Simulation summary

Formula	Space group	System	Method	Remark	Result	measured
CH3Cl	P21/c	-	rVV10	-	b-axis length 8.567 Å; lattice parameter c 7.270 Å; density ρ 1.385 g/cm^3; average nearest-neighbor distance 1.236 Å; angle β between the conventional lattice vectors a and c 109.4 °	-
Pd6AgAl2	Fmmm	on the lattice of Pd6CuAl2	r²SCAN	-	electronic DOS in a window of about ±0.2 eV centered on the Fermi energy 0.316 states/eV per atom; Hill shear modulus 58.83 GPa; E_VRH 161.5 GPa; VRH Poisson's ratio 0.372; v_L (polycrystal) 5.256 km s⁻¹; shear sound speed (polycrystalline) 2.371 km s⁻¹	-
B2 PdAl	Pm-3m	-	r2SCAN+rVV10	-	average volume per atom 14.1 Å^3/atom	-
SnPt2S2Se4	P3m1	+1.5% uniaxial strain along [0001]	rSCAN	doubtful: the gap is so narrow that the bands may be crossed or inverted	calculated energy gap 0.03 eV	-
α-Al4SiC4	-	-1% biaxial strain in the (0001) plane	CAM-B3LYP	-	calculated energy gap 5.15 eV	unstrained Al4SiC4 (hexagonal wurtzite-type Al4SiC4, P63mc): band gap = 2.5 eV (phase modulated spectroscopic ellipsometry)
NbTa2W8	C2/m	-	GGA-PBEsol	-	min. optical phonon freq. at Γ (imag. as negative) 108.3 cm^-1	-
Rh2CoNiAl4	R-3m	-	r²SCAN	-	electronic DOS in a window of about ±0.2 eV centered on the Fermi energy 0.656 states/eV per atom	-
TaAg2Cu	P4/mmm	-	LDA	-	calculated energy gap 0.00 eV	-
CS14	R-3m	+1.5% biaxial strain in the (0001) plane	r2SCAN+D3(BJ)	-	hole effective mass (harmonic mean over directions) 2.437 m0; energy relative to the unstrained structure 0.731 meV atom⁻¹; mean biaxial stress (tension positive) 0.295 GPa	-
SrScAuSe3	P21/m	-	PET-OMAD-S (machine-learned potential)	-	Hill shear modulus 24.17 GPa; E_VRH 62.29 GPa; VRH Poisson's ratio 0.288; v_L (polycrystal) 3.472 km s⁻¹; shear sound speed (polycrystalline) 1.894 km s⁻¹; Debye temperature derived from elastic moduli 220.3 K	-
Ir8Ni	I4/mmm	-	PET-OMat-S (machine-learned potential)	-	min. optical phonon freq. at Γ (imag. as negative) 105.3 cm^-1	-
PtAgCu6	P4/mmm	-	GGA-PBEsol	-	ΔE_f -0.03 eV atom⁻¹	-